According to HSE06@PBE, a 2D sheet of hexagonal ordered In0.5Ga0.5Se (P6_3mc, hexagonal) (layer count 4) (remark: doubtful) has an electron affinity χ of 4.81 eV.

According to PBE, the (001) surface of NaCl-type LuN (9.5 Å thick film) has a ⟨d_NN⟩ of 2.281 Å, a film thickness measured between the outermost atomic centers of 6.971 Å and a min. internuclear distance of 2.280 Å.

According to PBEsol, the (010) surface of MgFeF4 (Cmmm) (3.4 Å film) has a maximum site-projected spin moment of 3.563 μB.

At the PBE level, monoclinic Pb3Cd3Se2STe3 (Cm, monoclinic) shows an E_form of -0.41 eV atom⁻¹.

At the SevenNet-l3i5 (machine-learned potential) level, the (010) surface of orthorhombic CrWB2 (Amm2, orthorhombic) (4.5 Å thick film) shows a surface energy γ of 3.54 J/m^2.

At the PBE+D3(BJ) level, the (11-20) surface of rhombohedral ordered Ge0.5Si2.5C (R3m, rhombohedral) (6.5 Å thick film) (remark: doubtful: it includes the strain energy of another functional's geometry) shows a surface energy γ of 1.08 J/m^2.

At the PBE level, a substitutional Mg impurity at the Li site (Mg_Li) in monoclinic Li2ZnSnO4 (C2/m, monoclinic) (with 25% magnesium) shows an a-axis length of 10.23 Å, a lattice constant b of 3.183 Å, a lattice parameter c of 5.400 Å, an average bond length at the dopant site (6 nearest neighbors) of 2.155 Å and a ΔV_atom/V_atom of 4.386 %.

At the PBEsol level, the (010) surface of CdMnZnTe3 (Imm2) (8.8 Å film) shows an electron affinity χ of 4.26 eV.

According to PBE, the (010) surface of orthorhombic PtNiSi2 (Pmc2_1, orthorhombic) (11.7 Å thick film) has a vacuum work function of 4.70 eV.

At the PBE level, the (100) surface of orthorhombic ordered Sn0.5Si0.5O2 (Pmn2_1, orthorhombic) (8.9 Å thick film) shows an electron affinity χ of 5.77 eV.

According to r2SCAN, Ba substituting for Rb in rock-salt RbH (Fm-3m) (1 in 27) (remark: doubtful) has an energy of substitution of 0.23 eV.

According to PBEsol, the (10-10) surface of trigonal Hf2ZrCN2 (P-3m1, trigonal) (5.6 Å thick film) has a surface energy γ of 3.12 J/m^2.

According to r2SCAN, a substitutional Ge impurity at the In site (Ge_In) (site 2 of 2) in trigonal In2AlSb3 (P3m1, trigonal) (with 12.5% germanium) has an a-axis length of 4.548 Å, a lattice parameter c of 11.08 Å, an average bond length at the dopant site (4 nearest neighbors) of 2.736 Å and a ΔV_atom/V_atom of -0.459 %.

At the r2SCAN level, the (110) surface of tetragonal LaNi2SiGe (I4mm, tetragonal) (4.1 Å thick film) shows a vacuum work function of 3.82 eV.

According to PET-OMat-S (machine-learned potential), monoclinic ordered CoCuIn1.5Al1.5 (Pm, monoclinic) has a bulk modulus K of 98 GPa.

According to PBE, tetragonal Li2KAgF4 (I-4, tetragonal) has a D_calc of 3.467 g/cm3, a ⟨d_NN⟩ of 2.047 Å, an a-axis length of 5.541 Å, an average distance d_avg from Ag to the 4 nearest atoms of 2.385 Å and an average distance d_avg from K to the 4 nearest atoms of 2.630 Å.

According to PBE, covellite CuS has an average volume per atom of 17.4 Å3/atom. In experiments on it, the volume is 16.97 Å³/atom (diffraction).

At the MS2 level, a neutral vacancy on the In sublattice (V_In) (7-fold site) in cubic Pt3In7 (Im-3m, cubic) (calculated in a cell of 40 atoms) shows an average DOS within approximately ±0.4 eV of the Fermi level of 0.310 states/eV per atom.

According to PBE, a substitutional Si impurity at the N site (Si_N) in CuAu-ordered Ga0.5Al0.5N (with 6.25% silicon) has a calculated largest spacing between adjacent energy levels near the Fermi level of 0.740 eV and a calculated E_gap (HOMO-LUMO) of 0.000 eV.

According to PBE+D3(BJ), the (100) surface of PbFCl-type BaFI (4.6 Å thick film) has an ionisation energy of 6.39 eV.

According to PBEsol, a neutral Li interstitial defect (Li_i) in tetragonal NaAgSe (P4/nmm, tetragonal) (24-atom supercell, elemental reference states) (remark: doubtful: it includes the strain energy of another functional's geometry) has a formation energy of 0.45 eV.

At the PBE+D3(BJ) level, monoclinic ordered InSe0.75S0.25 (Pm, monoclinic) shows an E_form of -0.51 eV atom⁻¹.

At the revPBE level, a substitutional As impurity at the O site (As_O) (site 1 of 5) in orthorhombic WReO6 (Pmma, orthorhombic) (with 4.17% arsenic) shows an average DOS within approximately ±0.4 eV of the Fermi level of 0.212 states/eV per atom.

At the PET-OMat-S (machine-learned potential) level, monoclinic KYAl8 (C2/m, monoclinic) (remark: without LO-TO splitting) shows an ω_max(Γ) of 379 cm⁻¹.